Li3InAl4Te8 (P-4) was studied in DFT-r2SCAN, where its calculated density equals 4.03 g/cm^3, its energy above the lowest-energy combination of other phases equals 74 meV/atom and its cohesive energy equals 3.16 eV per atom.
Within DFT-r2SCAN, tetragonal sodium thiophosphate is found to have a formation energy per atom of -1.1 eV per atom.
HgVAsO6 (P3) was studied in r2SCAN+rVV10, where its calculated density equals 6.83 g/cm^3, its energy above the lowest-energy combination of other phases equals 59 meV/atom and its cohesive energy equals 4.46 eV per atom.
Within r2SCAN+rVV10, NaInSi2O6 (C2/c) is found to have an atomic volume of 12 Å³ per atom. In experiments on NaInSi2O6 (C2/c), the volume is 11.59 Å³/atom (diffraction).
Within DFT-r2SCAN, MgAg3 (P63/mmc) is found to have a room-temperature resistivity of 3 μΩ cm.
Bi(TeO3)F (P21) was studied in r2SCAN+D4, where its calculated density equals 7.32 g/cm^3 and its energy above the lowest-energy combination of other phases equals 8 meV/atom.
LiCr2SbO6 (R3) was studied in r2SCAN+U, where its conduction-band effective mass equals 1.82 m0.
silver tricyanomethanide (AgC4N3) (P21/m) was studied in r2SCAN, of the electrons alone, where its birefringence equals 0.482 and its refr. index equals 1.832.